Computed values

Task: estimate the HSE06@PBE result for GaAl2N3 (P3m1) (+1.5% shear strain between [11-20] and [1-100]).
Answer: theoretical band gap 4.3 eV
In experiments on GaAl2N3 (alloy, P63mc), the band gap is 4.87 eV (film, optical transmittance and reflectance).

Q: What does PBE0 give for 3C-SiC (F-43m)?
A: The theoretical band gap is 3.2 eV.
In experiments on SiC (F-43m), the band gap is 2.36 eV (3C, 300 K).

Q: What does PBE give for N₅NbTi₄ (R-3m, #166) (+1.5% uniaxial deformation along [11-20], cell otherwise fixed)?
A: The theoretical band gap is 0.0 eV.

Q: What does HSE06@PBE give for Mo₃S₅Se₃Sn (P3m1, #156)?
A: The theoretical band gap is 0.6 eV.

Task: estimate the HSE06 result for Hf₂N₂S (P6₃/mmc, #194).
Answer: theoretical band gap 1.8 eV

Q: What does LDA give for CsCl-type cesium bromide (pressurized to 1 GPa)?
A: The theoretical band gap is 4.2 eV.
As measured, CsBr (CsCl type, Pm-3m) at ambient pressure has a band gap of 7.3 eV (mostly low-temperature values).

Q: What does PBE0@PBE give for ZnSiN₂ (zinc silicon nitride) (R3m, #160) ((0001) biaxial strain, ε = -1.6%)?
A: The theoretical band gap is 2.8 eV.

Q: What does PW91 give for AlIn₂N₈Sc₅ (P3m1, #156)?
A: The theoretical band gap is 1.5 eV.